Simulation summary

| compound | symmetry | case | method | remark | result | lab value |
|---|---|---|---|---|---|---|
| La<sub>3</sub>BiSe<sub>2</sub> (lanthanum bismuth selenide) | P-3m1 | (10-10)-oriented surface, 3.8 Å thick | hybrid DFT (HSE06) | doubtful | electron affinity 3.7 eV | - |
| RbAu<sub>3</sub>Se<sub>2</sub> (rubidium gold selenide) | P-3m1 | - | hybrid DFT (HSE06) | - | density 7.209 g/cm³; lattice constant c 5.674 Å; mean distance from Au to its 2 nearest neighbours 2.453 Å | a = 6.112, c = 5.224 Å (diffraction) |
| Ca-Ti-Ir-Ga compound CaTiIrGa | F-43m | - | DFT (r2SCAN) | - | volume 17 Å³/atom | - |
| La-Ir-Ni compound La<sub>2</sub>Ir<sub>2</sub>Ni | C2/m | silver at the iridium position (Ag<sub>Ir</sub>), site fraction 1/12 | r2SCAN+rVV10 | - | density of states within about 0.4 eV of the Fermi level 0.636 states/eV per atom | - |